Calculated properties

According to HSE06 hybrid DFT, tetragonal AgCd2GaO4 (space group I-42m) has a calculated energy gap of 1.1 eV.
According to r2SCAN meta-GGA, orthorhombic CsRbPdTeO5 (space group Pmmn) has a calculated energy gap of 1.7 eV.
At the HSE06 hybrid DFT level, Ca3Gd9Al13Si7O44N4 (space group C2) shows a calculated energy gap of 4.6 eV.
According to HSE06 hybrid DFT, orthorhombic Hf3NiPt2Sn3 (space group Imm2) has a calculated energy gap of 0.8 eV.
According to r2SCAN+rVV10, Ca3CdZnAs2S2 (space group R3m) has a calculated energy gap of 1.2 eV.
At the HSE06 hybrid DFT level, orthorhombic TcCd7As16 (space group I222) shows a calculated energy gap of 0.9 eV.
At the r2SCAN meta-GGA level, Dy3CdO2(BH4)2Br4F (space group P3) (remark: 4f levels left out) shows a calculated energy gap of 3.9 eV.
At the r2SCAN+rVV10 level, hexagonal Al4SiC4 (space group P6_3mc) shows a calculated energy gap of 1.4 eV. In experiments on it, the band gap is 2.4 eV (hexagonal, single crystal, UV-Vis-NIR transmittance).
At the HSE06 hybrid DFT level, rhombohedral Ba3Ir2O9 (space group R-3m) shows a calculated energy gap of 2.0 eV.
According to DD-RSH-CAM with spin-orbit coupling, hexagonal Rb2ZnSiH6 (space group P6_3mc) has a calculated energy gap of 6.0 eV.
According to HSE06 hybrid DFT, BGO (Bi4Ge3O12) has a calculated energy gap of 5.0 eV. In the lab, it shows a band gap of 4.1 eV (eulytite, 298 K, approximate).
At the GW (G0W0@r2SCAN) level, orthorhombic BaSrI4 (space group P2_12_12_1) (start: r²SCAN) shows a calculated energy gap of 6.0 eV.